Calculated properties

hexagonal Al2RhTi (P-6m2) by DFT-PBEsol (remark: without LO-TO splitting) → highest zone-center phonon 347 cm-1
RhPtAgAl3 (P4mm) by DFT-PBEsol (remark: without LO-TO splitting) → highest zone-center phonon 352 cm-1
cubic BN by DFT-PBEsol (remark: without LO-TO splitting) → highest zone-center phonon 1049 cm-1 [experiment: highest zone-centre phonon 1054 cm⁻¹]
rhombohedral CuBa2O2Cl (R-3m) by PET-OMAD-S (machine-learned potential) (remark: without LO-TO splitting) → highest zone-center phonon 641 cm-1
hcp Mg (P63/mmc), +1% biaxial strain in the (0001) plane by DFT-PBE (remark: without LO-TO splitting) → highest zone-center phonon 262 cm-1 [experiment: unstrained Mg (hcp, P63/mmc): highest zone-centre phonon 7.23 THz (290 K, Γ3+ mode, from force-constant fit to measured phonon data)]
tetragonal Ru2YSi2 (I4/mmm) by PET-OMAD-S (machine-learned potential) (remark: without LO-TO splitting) → highest zone-center phonon 393 cm-1
B2 ScRu (Pm-3m) by DFT-PBEsol (remark: without LO-TO splitting) → highest zone-center phonon 220 cm-1
cubic NaGe3 (Pm-3m) by DFT-PBEsol (remark: without LO-TO splitting) → highest zone-center phonon 230 cm-1
2H-CuYO2 (P63/mmc) by DFT-PBEsol (remark: without LO-TO splitting) → highest zone-center phonon 730 cm-1
A15 Mo3Ge (Pm-3n) by PET-OMAD-S (machine-learned potential) (remark: without LO-TO splitting) → highest zone-center phonon 272 cm-1
rhombohedral NaN3 by SevenNet-l3i5 (machine-learned potential) (remark: without LO-TO splitting) → highest zone-center phonon 2190 cm-1
2H-SiC (P63mc), +2.25% [0001]/[11-20] shear strain by DFT-PBEsol (remark: without LO-TO splitting) → highest zone-center phonon 827 cm-1 [experiment: unstrained SiC (3-layer polytype, F-43m): highest zone-centre phonon 795 cm⁻¹ (Raman)]
rock-salt LiCl (Fm-3m) by DFT-PBE (remark: without LO-TO splitting) → highest zone-center phonon 170 cm-1 [experiment: LiCl (Fm-3m): highest zone-centre phonon 201 cm⁻¹ (film, far-infrared transmission)]
trigonal CaAs2O6 (P-31m) by DFT-PBEsol (remark: without LO-TO splitting) → highest zone-center phonon 729 cm-1
hexagonal ReP2 (P63/mmc) by DFT-r2SCAN (remark: without LO-TO splitting) → highest zone-center phonon 408 cm-1
hcp Hf (P63/mmc) by DFT-PBEsol (remark: without LO-TO splitting) → highest zone-center phonon 105 cm-1
L21 AlPd2Hf, pressurized to 4 GPa by PET-OMAD-S (machine-learned potential) (remark: without LO-TO splitting) → highest zone-center phonon 252 cm-1
diamond cubic Si (Fd-3m), pressurized to 4 GPa by PET-OMAD-S (machine-learned potential) (remark: without LO-TO splitting) → highest zone-center phonon 528 cm-1 [experiment: Si (Fd-3m) at ambient pressure: highest zone-centre phonon 520 cm⁻¹ (Raman scattering)]
rutile SnO2, initial structure: rutile by DFT-PBEsol (remark: without LO-TO splitting) → highest zone-center phonon 733 cm-1 [experiment: highest zone-centre phonon 782 cm⁻¹ (rutile, single crystal, B2g)]
scheelite-type HfSiO4 (I41/a) by DFT-PBEsol (remark: without LO-TO splitting) → highest zone-center phonon 886 cm-1 [experiment: HfSiO4 (I41/amd): highest zone-centre phonon 1018 cm⁻¹ (Raman spectroscopy)]
tetragonal MoSiAs (P4/nmm) by DFT-PBEsol (remark: without LO-TO splitting) → highest zone-center phonon 454 cm-1
fluorite-type SrCl2 (Fm-3m), -1% biaxial strain in the (110) plane by DFT-PBEsol (remark: without LO-TO splitting) → highest zone-center phonon 188 cm-1
tetragonal Pd2HfSi2 (I4/mmm) by DFT-PBEsol (remark: without LO-TO splitting) → highest zone-center phonon 552 cm-1
ZrWC2 (P-6m2) by PET-OMat-S (machine-learned potential) (remark: without LO-TO splitting) → highest zone-center phonon 728 cm-1
tetragonal Al4P3As (P-4m2) by DFT-PBEsol (remark: without LO-TO splitting) → highest zone-center phonon 456 cm-1
alpha-Ti (P63/mmc) by DFT-PBEsol (remark: without LO-TO splitting) → highest zone-center phonon 193 cm-1
rhombohedral Al4C3, biaxially strained by +1% in the (0001) plane by DFT-PBEsol (remark: without LO-TO splitting) → highest zone-center phonon 862 cm-1 [experiment: unstrained Al4C3 (R-3m): highest zone-centre phonon 864.4 cm⁻¹ (powder, Raman)]
zinc-blende AlAs (F-43m), +1.5% biaxial strain in the (110) plane by r²SCAN+D3(BJ) (remark: without LO-TO splitting) → highest zone-center phonon 358 cm-1 [experiment: unstrained AlAs (zinc blende, F-43m): highest zone-centre phonon 363 cm⁻¹ (Raman)]
tetragonal AlCuNi (I4mm) by MACE-MPA-0 (machine-learned potential) (remark: without LO-TO splitting) → highest zone-center phonon 291 cm-1
hexagonal WSi (P-6m2) by PET-OMAD-S (machine-learned potential) (remark: without LO-TO splitting) → highest zone-center phonon 436 cm-1
trigonal Sc2C (P-3m1) by DFT-PBE (remark: without LO-TO splitting) → highest zone-center phonon 458 cm-1
C11b PdTi2, biaxially strained by +1.5% in the (001) plane by MACE-MPA-0 (machine-learned potential) (remark: without LO-TO splitting) → highest zone-center phonon 314 cm-1